First-principles data

Calculations on Nb3WFe2 in P4/mmm (no spin) with SCAN yield a calculated band gap E_g of 0.0 eV.
Calculations on YLaNa2S4 in #10 (constrained to the Na2LaYSe4 lattice) with r²SCAN yield a calculated band gap E_g of 3.0 eV.
Calculations on Sc4SiGeS2 in #10 with HSE06 yield a calculated band gap E_g of 0.0 eV.
As measured, unstrained Ga0.5In0.5Sb (alloy, F-43m) has a band gap of 0.34 eV. With SCAN, we obtain for GaInSb2 in #123 (+1% uniaxial strain parallel to [110]) a calculated band gap E_g of 0.0 eV.
Calculations on ZnCaBaSe3 in #8 with PBEsol yield a calculated band gap E_g of 1.7 eV.
With PBEsol+DMFT, we obtain for Pt2SnV2Te10 in #8 a calculated band gap E_g of 0.0 eV.
Measurements on unstrained NbC (NaCl type, Fm-3m) find a band gap of 0 eV (a metal, no gap). Calculations on rock-salt columbium carbide in #225 ((110)-plane biaxial strain: +1.6%) with r²SCAN yield a calculated band gap E_g of 0.0 eV.
Calculations on Ga2Fe3Re3 in #47 (constrained to the Mn3Fe3Ga2 lattice) with r²SCAN yield a calculated band gap E_g of 0.0 eV.
With TPSSh, we obtain for AgYSe2 in #12 ((100)-plane biaxial strain: -1.5%) a calculated band gap E_g of 2.3 eV.
With revPBE0, we obtain for AgCuRb4P2 in #12 (ordering with C2/m symmetry, 33% of pairs unlike) a calculated band gap E_g of 2.5 eV.
With rev-vdW-DF2, we obtain for CuPtI6 in C2/m a calculated band gap E_g of 0.0 eV.
Calculations on BiAlMg2O6 in #146 with HSE06 yield a calculated band gap E_g of 2.9 eV.
Calculations on W2Ru7Co in P3m1 with HSEsol yield a calculated band gap E_g of 0.0 eV.
Calculations on Ta2TiC in #65 (constrained to the ZrTa2C lattice) with SCAN yield a calculated band gap E_g of 0.0 eV.
With LDA, we obtain for CdI2-type hafnium(IV) telluride (uniaxial ε_[11-20] = +1.6%, ε_⊥ = 0) a calculated band gap E_g of 0.0 eV.
Calculations on Ti2Nb3Ru5 in P4/mmm (at 2.5 GPa) with HSE06 yield a calculated band gap E_g of 0.0 eV.
With CAM-B3LYP, we obtain for AlInCdSe4 in #82 (constrained to the MgInAlSe4 lattice) a calculated band gap E_g of 4.9 eV.
With HSE06+D3(BJ), we obtain for AuSi6F5 in Cmcm a calculated band gap E_g of 0.5 eV.
With HSE06, we obtain for Cu4Pb4TeSSe4 in #2 a calculated band gap E_g of 0.4 eV.
Calculations on C5H4P2O3Te2 in #2 with r2SCAN+D3(BJ) yield a calculated band gap E_g of 1.1 eV.
Calculations on Pb2Li2STeF2 in P4mm (on the lattice of Ba2Li2STeF2) with B3LYP yield a calculated band gap E_g of 2.0 eV.
Calculations on Rb2Cd2SbBi in #99 (constrained to the Rb2Cd2AsBi lattice) with LDA yield a calculated band gap E_g of 0.0 eV.
With mBJ, we obtain for Li8SnPbO8 in Amm2 (on the lattice of Li8SnGeO8) a calculated band gap E_g of 3.6 eV.
Calculations on Ta3Mo4 in I4/mmm (on the lattice of Ta3V4) with HSE06 yield a calculated band gap E_g of 0.0 eV.
With AM05, we obtain for ZrCaN2 in #129 a calculated band gap E_g of 1.4 eV.
With HSE06, we obtain for Pb8S5Se3 in #8 (ordering with Cm symmetry, 42% of pairs unlike) a calculated band gap E_g of 0.8 eV.
Calculations on Ca2PdH4 in I4/mmm with evGW0@r2SCAN yield a calculated band gap E_g of 0.3 eV.
Experimentally, SnSSe (alloy, P-3m1) has a band gap of 1.59 eV (nanostructure, diffuse reflectance). With HISS, we obtain for SnSSe in #160 a calculated band gap E_g of 0.0 eV.
Calculations on elemental fluorine in #64 with HSE06+D3 yield a calculated band gap E_g of 6.5 eV.
With SCAN, we obtain for ReMoTiSe6 in #8 a calculated band gap E_g of 0.0 eV.
Calculations on In2Ni5 in #66 ((001)-plane biaxial strain: +1.5%) with r²SCAN yield a calculated band gap E_g of 0.0 eV.
With PBEsol, we obtain for GaCoMnTi in #216 ((001)-plane biaxial strain: -0.8%) a calculated band gap E_g of 0.0 eV.